Calculated properties

Crystal	Space group	Functional	Volume [Å³/atom]	lab value
SrNi2	Fd-3m	DFT (r2SCAN)	16.6	-
Ar2K3F3	Immm	r2SCAN+rVV10	23.3	-
Cd2 Mg2 S3 Se1	P-4m2, no. 115	r2SCAN+rVV10	24.5	-
F3 Li1 Mn1	P1, no. 1	DFT (r2SCAN)	11.1	-
BaFe2O4	Cmc21	DFT (r2SCAN)	15.4	volume 15.47 Å³/atom (diffraction)
Ag1 Cr2 In1 Te4	I-42m, no. 121	r2SCAN+rVV10	31.6	-
Br5 La2 Rb1	I4/mcm, no. 140	r2SCAN+rVV10	31.2	-
dizirconium oxide phosphate	C2/m, no. 12	DFT (r2SCAN)	13.3	Zr2O(PO4)2 (Cmce): volume 13.06 Å³/atom (diffraction)
NbCuAl	Cmcm	DFT (PBE)	14.8	-
In4 Pt5 Sc2	P4/mmm, no. 123	DFT (r2SCAN)	18.9	-
Al2 K1 Li1 S4	I-4, no. 82	DFT (r2SCAN)	22.6	-
thallium calcium bromide	Pnma, no. 62	DFT (r2SCAN)	33.7	-
K1 Pb2 Rb1 S3	P-1, no. 2	r2SCAN+rVV10	30.9	-
MgGaSe2Br	P63mc	r2SCAN+rVV10	24.7	-
Cs1 F6 Re1	P-1, no. 2	DFT (r2SCAN)	17.9	Cs1 F6 Re1 (R-3): volume 18.11 Å³/atom (diffraction)
CaIn2P2	R-3m	DFT (r2SCAN)	24.9	CaIn2P2 (P63/mmc): volume 24.39 Å³/atom (90 K, diffraction)
Al2 Li2 S5 Zn1	C2, no. 5	DFT (r2SCAN)	19.7	-
BaGe2	P6/mmm	DFT (r2SCAN)	28.4	BaGe2 (I41/amd): volume 27.93 Å³/atom (diffraction)
Bi2 Ca8 Cs2 Pb3	I4/mmm, no. 139	DFT (PBE)	40.8	-
Ca2 O7 S2	P-1, no. 2	r2SCANh	12.6	-
Br1 O3 Rb1 Sb2	R3m, no. 160	r2SCAN+rVV10	24.3	-
rocksalt caesium fluoride	-	DFT (r2SCAN)	27.2	volume 27.11 Å³/atom (diffraction)
Cl4 F2 K2 V1	C2/m, no. 12	r2SCAN+rVV10	22.2	-
Mg2 Pt1 Zr7	P4/mmm, no. 123	DFT (r2SCAN)	22.0	-
Au1 Li4 Na1 O4	C2/m, no. 12	DFT (r2SCAN)	10.1	-
Ba11 Sb4 Se5	C2/m, no. 12	DFT (r2SCAN)	42.2	-
N3 Pa1 Ta1	R3c, no. 161	DFT (r2SCAN)	12.9	-
As2 La1 Zn1	P4/nmm, no. 129	DFT (r2SCAN)	22.3	-
Cs1 O2 Rb1	C2221, no. 20	DFT (r2SCAN)	24.2	-
K3TaTe4	P-421c	DFT (PBE)	41.0	-
PbO·2H2O	Cmc21, no. 36	r2SCAN+rVV10	11.4	-
Ba2SrSi3O9	P-1	DFT (r2SCAN)	15.2	-